1. hexagonal tantalum disilicide: PET-MAD-S 1.6 (machine-learned potential) atomic volume 14 Å3/atom; vs experiment: volume 14.47 Å³/atom (diffraction)
2. ordered In$_{0.5}$Ga$_{0.5}$Sb$_{0.5}$As$_{0.5}$ (space group R3m): GGA-PBEsol atomic volume 28 Å3/atom
3. ThMn$_2$Ge$_2$ (thorium manganese germanide) (space group I4/mmm): SevenNet-l3i5 (machine-learned potential) atomic volume 18 Å3/atom
4. ordered W$_{0.5}$Mo$_{0.5}$Se$_2$ (space group Pmma): PBE+D3(BJ) atomic volume 20 Å3/atom
5. KTiZr$_2$O$_6$ (potassium titanium zirconium oxide) (space group Amm2): MACE-MPA-0 (machine-learned potential) (remark: doubtful: it relaxed to a cell whose proportions differ from the given one's by over 8%) atomic volume 21 Å3/atom
6. ordered CdSe$_{0.5}$Te$_{0.5}$ (space group P3m1): PET-OMAD-S (machine-learned potential) atomic volume 31 Å3/atom
7. La$_2$SOTe (space group I-4m2): SevenNet-0 (machine-learned potential) atomic volume 26 Å3/atom
8. CaHBr (space group P4/nmm): DFT-LDA atomic volume 18 Å3/atom; vs experiment: volume 19.62 Å³/atom (diffraction)
9. ZnHg$_8$S$_3$Te$_6$ (space group P31m): PET-OMat-S (machine-learned potential) atomic volume 33 Å3/atom
10. TiMo4 (space group Fmmm): PET-OMAD-S (machine-learned potential) atomic volume 15 Å3/atom
11. intermetallic Fe$_5$Co$_2$ (space group C2/m): MEAM (force field) atomic volume 12 Å3/atom
12. Au (gold) (space group Fm-3m): MACE-MPA-0 (machine-learned potential) atomic volume 18 Å3/atom; vs experiment: volume 16.96 Å³/atom (diffraction)